Simulation summary

[optB88-vdW] r-BN, P = 1.5 GPa: calculated bandgap energy = 4.1 eV; vs lab value: BN (3-layer polytype, R3m) at ambient pressure: optical gap = 5.95 eV (8 K, micro-photoluminescence)
[TASK] ordered Mg0.8Hg0.2S0.4Te0.6 (Cm), lattice fixed to that of Cd4HgS2Te3: calculated bandgap energy = 2.3 eV
[DFT-LDA] Ag4Mg5Tl (P4/mmm): calculated bandgap energy = 0.0 eV
[DFT (PBEsol)] ordered Ba2Sn0.5Ge0.5Bi2 (Cm): calculated bandgap energy = 0.0 eV